Computed values

Interstitial Al in TeSe (P1) was studied in a hydrogen-like model (on r2SCAN+rVV10's band mass) (remark: a hydrogen-like estimate), where its donor ionization energy equals 0.00 eV. Within the study of a defect (r2SCAN+rVV10, against HSE06's band edges), Pd_As in In₃AsSe₆ (P1̄) is found to have a mid-gap defect formation energy in the most favourable chemical-potential limit of 0.84 eV. Within r2SCAN, Ba₄As₂Se (I4̄2d) (no spin) is found to have a calculated energy gap of 1.5 eV. Within r2SCAN, HfSiO₄ (I4₁/amd) is found to have a self-trapping energy E_ST of a hole of 0.36 eV and a self-trapped hole level depth of 1.36 eV. Sn_S in Cd₃HgS₄ (P4̄3m) was studied in the study of a defect (r2SCAN+rVV10, along one configuration coordinate), where its HR factor of the defect equals 114.5. Within r2SCAN, CoHf₂As (P2₁/m) is found to have a largest atomic magnetic moment of 0.78 μB, a magnetization of 0.00 T, a magnitude of the spin polarisation of the Fermi-level density of states of 0.00 % and an energy of the lowest non-ferromagnetic order relative to the ferromagnetic state of -10 meV per magnetic atom. Within r2SCAN+rVV10, Ag₃PS₄ (Pmn2₁) is found to have a V/N of 21 A^3/atom. In experiments on it, the volume is 21.32 Å³/atom (diffraction). Within r2SCAN, Bi2O2Te (I4/mmm) (species: O2) is found to have a reaction energy for O₂ evolution of 4.30 eV per molecule and a first-step weight loss due to O₂ release of 5.5 %. Within evGW0 from r2SCAN, rhombohedral AlLaO₃ (R3̄c) is found to have a minimum direct band gap (evGW0) of 6.54 eV. As measured, it has a band gap of 5.6 eV (perovskite). Zn₄CdO₅ (Cmc2₁) was studied in HSE06, where its formation energy per atom equals -1.4 eV/atom. The (31-3) surface of Hf4CuGe4 (C2/m) was studied in r2SCAN, where its work function equals 3.9 eV. AuK (Pm3̄m) was studied in r2SCAN, where its ρ_calc equals 6.48 g cm⁻³, its ΔE vs. competing phases equals 32 meV per atom, its cohesive energy (E_coh) equals 2.44 eV/atom and its density of states at the Fermi energy equals 0.02 per eV per atom. Within r2SCAN, against HSE06's band edges, Cu on Mg's site in post-perovskite MgGeO3 (Cmcm) is found to have a donor ionization energy of 3.28 eV, an energy depth of the deepest Cu-related level of 1.45 eV and an E_A − E_V of 3.38 eV. Be₂MgTe₃ (Cc) was studied in HSE06, where its calculated energy gap equals 2.8 eV. Within r2SCAN+rVV10, Ba2F5 (Ibam) is found to have a compression modulus of 66 GPa. The (01-15) surface of TbHf2Co9 (R-3m) was studied in r2SCAN, where its surface energy γ equals 2.3 J/m². Within r2SCAN+rVV10, Cd4ZnO5 (R3m) is found to have a compression modulus of 114 GPa. Within r2SCAN, NbAcO₄ (Cmc2₁) is found to have a net magnetization of 0.0 Bohr magnetons per atom. AlSiTe (R-3m) was studied in r2SCAN, where its high-frequency dielectric constant ε_∞ (r2SCAN) equals 7.80. The (010) surface of CrVMoO7 (P-1) was studied in r2SCAN+U, where its anion-site hydrogen adsorption energy ΔE_ads equals -0.37 eV. Within HSE06, as a correction to r2SCAN+rVV10, CaSb₂F₁₂(001) (P1̄) is found to have an ionisation energy calculated with HSE06 of 12.44 eV and an electron affinity χ of the lowest-energy surface calculated with HSE06 of 4.81 eV. ScHo₃O₆ (R3̄) was studied in r2SCAN, where its Wulff shape elongation equals 1, its Wulff shape flatness equals 1.06, its dominant facet family's share of the equilibrium crystal shape (ECS) area equals 26 %, its Wulff-shape surface energy Σγ_hkl A_hkl/ΣA_hkl equals 1.47 J/m², its energy of formation for a particle 5 nanometres in size equals -3.767 eV/atom and its equilibrium morphology sphericity equals 0.94. Within r2SCAN+rVV10, MgCa₅O₆(101̄) (C2/m) is found to have a surface energy γ of 0.9 J/m². Nb₇Ta₄AsO₂₈F₄(021) (Cmm2) was studied in r2SCAN, where its surface energy γ equals 0.6 J/m².